Computed values

LaLu2ScO6 (space group P3m1); HSEsol; calculated Eg (direct): 5.392 eV
orthorhombic CaTiO3, under uniaxial strain of -1% in the [001] direction; r²SCAN0; calculated Eg (direct): 4.975 eV; vs measured: unstrained CaTiO3 (orthorhombic perovskite, Pnma): smallest direct gap 3.5 eV (Gamma-Gamma, approximate)
Zr2HfO6 (space group P-3m1), at a pressure of 5 GPa; WC; calculated Eg (direct): 3.657 eV
Sn3S4Se2, nanosheet; HSE06@PBE; calculated Eg (direct): 1.778 eV
Sr2GaVO6 (space group Fm-3m); HSE06; calculated Eg (direct): 2.915 eV
SiGe5N8 (space group Pm); AM05; calculated Eg (direct): 2.315 eV
SnSi5 (space group P3m1), +1% isotropic strain within the (0001) plane; PBE0; calculated Eg (direct): 1.597 eV
WMoS2Se2 (space group P3m1), -2% uniaxial strain along [11-20]; r²SCAN0; calculated Eg (direct): 2.087 eV; vs measured: WMoS2Se2 (alloy, P63/mmc): optical gap 1.74 eV (nanostructure, UV-Vis absorbance)
2H-WSe2 (space group P6_3/mmc), -1.2% isotropic strain within the (0001) plane; LDA; calculated Eg (direct): 1.710 eV; vs measured: unstrained WSe2 (2H, P63/mmc): smallest direct gap 1.71 eV (77 K, A exciton transition energy, exciton binding not added)
tetragonal perovskite PbTiO3, under uniaxial strain of +0.8% in the [001] direction; PBE; calculated Eg (direct): 2.867 eV
ZrTiO4 (space group P-4m2); PBE0; calculated Eg (direct): 4.778 eV; vs measured: ZrTiO4 (alloy, Pbcn): band gap 3.65 eV (diffuse reflectance at room temperature)
Mg2PI (space group R3m); vdW-DF-cx; calculated Eg (direct): 1.151 eV
In8Te3Se3S2 (space group P3m1); HSE06; calculated Eg (direct): 0.725 eV
BaPbZr2O6 (space group Cmmm); GW (G0W0 from PBE); calculated Eg (direct): 4.189 eV
MgZn2O3 (space group R3), at a pressure of 5 GPa; HSE06@PBE; calculated Eg (direct): 3.429 eV; vs measured: MgZn2O3 (alloy, P63mc): band gap 3.99 eV (film, optical transmission)
TiSiC2 (space group Cm), at a pressure of 2 GPa; HSEsol; calculated Eg (direct): 1.663 eV
Ag2Al2SeS3 (space group C2), -3% isotropic strain within the (001) plane; HSE06@PBE; calculated Eg (direct): 2.981 eV
InGaSe2 (space group I222), +1% isotropic strain within the (001) plane; HSE06@PBE; calculated Eg (direct): 0.589 eV
NaLiNb2O6 (space group R3), at a pressure of 8 GPa; GLLB-SC; calculated Eg (direct): 5.735 eV
cubic CsSnBr3; WC; calculated Eg (direct): 0.194 eV
BaAl2TiO6 (space group P4/mmm), in the unit cell of BaAl2ZrO6; r²SCAN; calculated Eg (direct): 0.993 eV
Ge2SSe (space group Pm), +2% isotropic strain within the (001) plane; rVV10; calculated Eg (direct): 1.174 eV; vs measured: unstrained Ge2SSe (alloy, Pnma): smallest direct gap 1.38 eV (polarised absorption and photoreflectance)
CsCu2Cl3 (space group Cmcm); HSE03; calculated Eg (direct): 3.497 eV; vs measured: CsCu2Cl3 (Cmcm): optical gap 4.33 eV (film, 90 K, optical absorption)
LaYH6O6 (space group P-6), +2.4% biaxial strain in the (0001) plane; r²SCAN; calculated Eg (direct): 4.230 eV